Computed values

CdTl₂Pd₆Pt₃ (C2/m, #12) / DFT-r2SCAN / calculated band gap: 0.00 eV
LiNaTe (F-43m, #216) / rSCAN / volume: 28.2 Å³/atom; vs measured: LiNaTe (Pnma): volume = 25.07 Å³/atom (diffraction)
Hg4Se3S (Amm2) / vdW-DF-cx / calculated band gap: 0.00 eV
In5GaAs2Sb4 (C2), +1.5% biaxial strain in the (001) plane / SOGGA / calculated band gap: 0.00 eV
AlLa (Pm-3m, #221), at the lattice parameters of YAl / GAM / density of states within about 0.2 eV of the Fermi level: 0.453 states/eV per atom / mean Fermi velocity: 3.988 10⁵ m/s
RhKTe₂ (R-3m, #166) / DFT-PBEsol / bulk modulus: 45 GPa
CdTiBr6 (R-3) / DFT-HSE06 / lowest optical phonon at the zone centre (negative if imaginary): 24.90 cm⁻¹
β-Ga₂Se₃ (Cc, #9), biaxially strained by +4.5% in the (010) plane / DFT-PBEsol (remark: doubtful) / mean electronic relative permittivity: 8.301 / long-wavelength refractive index (mean over directions): 2.881; vs measured: unstrained Ga2Se3 (F-43m): refractive index = 2.7 (Wemple-DiDomenico fit to the index from reflectance below the gap); unstrained Ga2Se3 (phase not stated): electronic permittivity = 8.9
ordered Rb₀.₅K₀.₅ZnAs (P-3m1, #164) / DFT (LDA) / calculated smallest direct gap: 0.215 eV
GaZn₆Y₂ (P-3m1, #164) / DFT-PBEsol / lowest optical phonon at the zone centre (negative if imaginary): 86.13 cm⁻¹
GdCuO2 (P63/mmc), at 3 GPa / DFT-HSE06 / calculated band gap: 3.82 eV
Bi₂MgO₆ (P4₂/mnm, #136), +2% uniaxial strain parallel to [001] / DFT-PBEsol (remark: without LO-TO splitting) / top optical phonon: 637 cm-1
SnSc₂MgN₄ (I-42m, #121) / DFT-PBEsol / elastic Debye temperature: 457.5 K
Hf₂GeS₄Se₂ (Cm, #8), -1% uniaxial strain parallel to [010] / r²SCAN+D3(BJ) (remark: doubtful: two programs disagree under rVV10) / longest distance from S to its first shell of neighbours: 2.559 Å
GaCoFeTi (F-43m, #216) / PBEsol+DMFT / largest lasting moment of a d shell in the paramagnet: 0.123 μB / largest instantaneous moment of a d shell: 1.665 μB / mass enhancement of the quasiparticles: 1.437
ZrTiZn2Si4 (P4mm) / DFT-HSE06 / density of states within about 0.2 eV of the Fermi level: 0.284 states/eV per atom
SrMg2H6 (P-31m), -1.5% biaxial strain in the (11-20) plane / optPBE-vdW / calculated band gap: 3.19 eV
ordered Cd₀.₆Zn₀.₄Te (R3m, #160), +3% uniaxial strain parallel to [11-20] / DFT-PBEsol / volume: 31.9 Å³/atom
ZrSi4C5 (P3m1) / optB88-vdW / energy of formation: -0.14 eV/atom
YCrF6 (Fm-3m), on the lattice of YTiF6 / PET-OMat-S (machine-learned potential) (remark: without LO-TO splitting) / top optical phonon: 574 cm-1
Ir₅Mo (P2/m, #10) / DFT-HSE06 / density of states within about 0.4 eV of the Fermi level: 0.485 states/eV per atom
ordered Ga₀.₂₅Al₀.₇₅N (R3m, #160), at the lattice parameters of InAl₃N₄ / PBE0-1/3 / calculated smallest direct gap: 5.117 eV; vs measured: Ga0.25Al0.75N (alloy, wurtzite, P63mc): band gap = 5.25 eV (film, 300 K, deep-UV photoluminescence)
ZnPt₂YSr (F222, #22) / DFT-HSE06 / density of states within about 0.4 eV of the Fermi level: 0.423 states/eV per atom / highest zone-centre vibration of the computed cell: 204.8 cm⁻¹
Al₂Cu₃Ti (P4/mmm, #123) / MS1 / density of states within about 0.2 eV of the Fermi level: 0.316 states/eV per atom / spin polarisation near the Fermi level: 5.05 % / largest spin moment on one atom: 0.654 μB
CsCl-type PdMn, biaxially strained by -2% in the (110) plane / DFT-PBEsol (remark: not the ground state; doubtful) / mean Fermi velocity: 4.883 10⁵ m/s / energy relative to the unstrained cell: 9.273 meV/atom
Pd₃Ti₂ (C2/m, #12) / DFT-HSE06 (remark: doubtful: it relaxed to a cell whose proportions differ from the given one's by over 8%) / calculated band gap: 0.00 eV
stannite ZnCu₂SiS₄ / PET-OMAD-S (machine-learned potential) / lowest optical phonon at the zone centre (negative if imaginary): 82.65 cm⁻¹
hexagonal close-packed Mg, [11-20] axis strained by -3.6%, remaining dimensions unchanged / DFT-r2SCAN / electron-phonon coupling constant λ: 0.212 / electrons' mean free path at 300 K: 28.58 nm; vs measured: unstrained Mg (hcp, P63/mmc): electron–phonon coupling constant = 0.29 (tunnelling, proximity tunnel effect)
ordered CdSn₀.₅Si₀.₅As₂ (I-42m, #121), +2.4% uniaxial strain parallel to [100] / DFT-PBEsol (remark: without LO-TO splitting) / top optical phonon: 379 cm-1
ordered Sn₀.₅Ge₀.₅S₂ (I-4, #82), biaxially strained by +4.5% in the (100) plane / DFT (LDA) (remark: without LO-TO splitting) / top optical phonon: 378 cm-1
Al₃InMg₂Y₃La₃ (Imm2, #44) / DFT-r2SCAN / density of states within about 0.4 eV of the Fermi level: 0.572 states/eV per atom / highest zone-centre vibration of the computed cell: 226.7 cm⁻¹ / energy of mixing from LaYInAl and LaYMgAl in the F-43m structure: -5.519 meV/atom
SrTeF₆ (C2/m, #12) / DFT-r2SCAN / energy of formation: -2.88 eV/atom